TaVGe (space group P4/nmm) was studied in DFT-LDA, where its density of states within about 0.2 eV of the Fermi energy equals 0.560 states/eV per atom.
scheelite-type HfO₄Si (space group I4₁/a, tetragonal) (biaxially strained by -1.2% in the (110) plane) was studied in r2SCAN meta-GGA, where its volume equals 10 Å^3/atom. Experiment gives unstrained HfO4Si (I41/amd) a volume of 10.73 Å³/atom (diffraction).
Pt2Si (space group I4/mmm) (+2.4% biaxial strain in the (100) plane) was studied in BLYP, where its theoretical band gap Eg equals 0.0 eV.
Within HISS, CdCu₂PbSTe₃ (space group Cm, monoclinic) is found to have a volume of 28 Å^3/atom.
HfVPtS6 (space group P3m1) (on the lattice of HfNbPtS6) was studied in GGA-PBEsol, where its density of states within about 0.2 eV of the Fermi energy equals 0.275 states/eV per atom, its spin polarization near EF equals 74.91 % and its highest spin magnetic moment among all atomic sites equals 1.429 μB.
Lu₂NbO₈Ta (space group I4̄, tetragonal) was studied in MACE-MPA-0+D3(BJ) (machine-learned potential), where its volume equals 12 Å^3/atom.
Within PET-OMat-S (machine-learned potential), Ga₄LaTi₂ (space group I4/mmm, tetragonal) is found to have a formation energy per atom of -0.5 eV per atom.
MnRhSnTi (space group F4̄3m, cubic) was studied in DFT-LDA, where its polycrystalline longitudinal sound velocity equals 6.045 km/s, its shear sound speed (polycrystalline) equals 3.196 km/s and its Debye temperature from elastic constants equals 440.2 K.
Ga₄MgO₁₀Pb₃ (space group P1, triclinic) was studied in GGA-PBEsol, where its bulk elastic modulus equals 60 GPa.
Within HSE06 hybrid DFT, Ru2CuNi (space group P4mm) (on the lattice of Ru2PtNi) is found to have a theoretical band gap Eg of 0.0 eV.
BGa₂InP₄ (space group R3m, rhombohedral) (biaxially strained by -0.5% in the (0001) plane) was studied in r2SCAN meta-GGA, where its strain energy per atom equals 0.568 meV atom⁻¹ and its half-trace of the in-plane stress tensor (compression negative) equals -0.947 GPa.
Within HSE06 hybrid DFT, CoSn₂ (space group I4/mcm, tetragonal) is found to have a volume of 18 Å^3/atom. When CoSn2 (I4/mcm) is measured, the volume is 18.42 Å³/atom (diffraction).
Within MACE-MPA-0 (machine-learned potential), GaIn₂P₃ (space group P3m1, trigonal) is found to have a volume of 25 Å^3/atom.
Br₃Cl₃Na₂Te (space group Cm, monoclinic) was studied in HSE06 hybrid DFT, where its formation energy per atom equals -1.1 eV per atom.
Ir₄SrY (space group F4̄3m, cubic) (in the CaYIr₄ lattice) was studied in GGA-PBEsol, where its density of states within about 0.2 eV of the Fermi energy equals 0.914 states/eV per atom, its Drude plasma energy ħω_p averaged over directions equals 3.408 eV and its orientation-averaged ρλ product equals 12.51 10⁻¹⁶ Ω m².
Within PET-OMat-S (machine-learned potential), AlGaIn₄N₆ (space group Pm, monoclinic) (uniaxially strained by -1% along [100]) (remark: without LO-TO splitting) is found to have a highest phonon wavenumber at q = 0 (without LO–TO splitting) of 649 cm^-1.
BaP₃ (space group C2/m, monoclinic) (biaxially strained by +3% in the (100) plane) was studied in r2SCAN meta-GGA, where its d_max from P to its first coordination shell equals 2.240 Å and its strain component in the direction normal to (100) equals -2.447 %.
Within MS-PBEl, B₂BaGa₂O₇ (space group R32, rhombohedral) (remark: doubtful: it includes the strain energy of another functional's geometry) is found to have a formation energy per atom of -2.3 eV per atom.
Within PET-OMAD-S (machine-learned potential), AsHfNb (space group P4/nmm, tetragonal) (remark: doubtful: the cell is unstable against strain in DFT) is found to have a bulk elastic modulus of 156 GPa.
Within r2SCAN+rVV10, As₃Ga₂In₂Sb (space group Cmm2, orthorhombic) is found to have a theoretical band gap Eg of 0.0 eV.
Within GGA-PBEsol, BaCa3Be2N4 (space group Amm2) is found to have a mh* (harmonic average over directions) of 0.633 m₀, an isotropic shear modulus μ (Hill approximation) of 27.47 GPa, an aggregate Young's modulus Y (VRH) of 73.71 GPa, a highest Γ-point phonon frequency of the simulation cell of 1235 cm^-1, an E_mix (ref. Ba₂BeN₂ and Ca₂BeN₂, both I4/mmm) of 89.17 meV atom⁻¹ and an isotropic Poisson ratio (VRH) of 0.341.
Within MACE-MPA-0 (machine-learned potential), MgAg2SiTe4 (space group I-42m) (-3% biaxial strain in the (100) plane, other dimensions held) is found to have a lowest optical phonon frequency at Γ (imaginary shown as negative) of 20.24 cm^-1.
Within HISS, AlNiRuTa (space group F4̄3m, cubic) is found to have a theoretical band gap Eg of 0.0 eV.
In₂Pd₃ (space group I4/mmm, tetragonal) was studied in PET-OMat-S (machine-learned potential), where its lowest optical phonon frequency at Γ (imaginary shown as negative) equals 76.60 cm^-1.
Within DFT-LDA, Ba2RuAlO6 (space group Fm-3m) (remark: not the ground state) is found to have a density of states within about 0.2 eV of the Fermi energy of 0.432 states/eV per atom, a spin polarization near EF of 14.08 % and a highest spin magnetic moment among all atomic sites of 1.265 μB.
In₂MnV (space group F4̄3m, cubic) was studied in rSCAN, where its total magnetic moment per atom equals 1.8 μB/atom.
Within HISS, AlNTi₂ MAX phase is found to have a volume of 13 Å^3/atom.
Within HSE06 hybrid DFT, Bi₂CsNa₃Rb₂ (space group R3̄m, rhombohedral) is found to have a volume of 46 Å^3/atom.
Al₂KNbO₆ (space group R3, rhombohedral) was studied in r2SCAN meta-GGA (remark: doubtful), where its mh* (harmonic average over directions) equals 3.567 m₀.
KTaO3 (space group Pm-3m) (-2.4% uniaxial strain along [001]) was studied in HSE06 hybrid DFT, where its theoretical minimum vertical band gap equals 4.221 eV. In experiments on unstrained KTaO3 (Pm-3m), the smallest direct gap is 4.35 eV (single crystal, spectroscopic ellipsometry).
K₂LiNaSSe (space group Pmm2, orthorhombic) (biaxially strained by +1% in the (100) plane) was studied in HSE06 hybrid DFT, where its theoretical minimum vertical band gap equals 3.464 eV.
Within rSCAN, Ba₄PbTe₅ (space group I4/mmm, tetragonal) (remark: doubtful: it includes the strain energy of another functional's geometry) is found to have a formation energy per atom of -1.7 eV per atom.